Simulation summary

orthorhombic SrYCo₄C₄ (F222, #22), under biaxial strain of -1% in the (001) plane
functional: DFT-PBE
density of states within about 0.2 eV of the Fermi level: 0.687 states/eV per atom

NiAl3 (R-3m)
functional: AM05
density of states within about 0.2 eV of the Fermi level: 0.287 states/eV per atom
mean Fermi velocity: 7.207 10⁵ m/s

Co2ZrSi6 (P-3m1)
functional: DFT-PBE
volume: 15 Å³ per atom

GaAl2 (P-3m1), +1.5% uniaxial strain along [0001]
functional: DFT-PBE
remark: without LO-TO splitting
highest zone-center phonon frequency: 245 cm⁻¹

tetragonal Ca₂ZnN₂ (I4/mmm, #139)
functional: DFT-PBEsol
formation energy: -0.8 eV per atom
measured: formation enthalpy = -379 kJ/mol (298 K, calorimetry)

LiScBi2O7 (C2)
functional: DFT-PBE
mean distance from the Bi site to its 4 nearest neighbours: 2.081 Å

rhombohedral LiInNCl (R3m, #160)
functional: WC
calculated band gap: 1.0 eV

hexagonal SiSbAsO₇ (P6₃, #173), under biaxial strain of +2.4% in the (11-20) plane
functional: DFT-PBE
volume: 15 Å³ per atom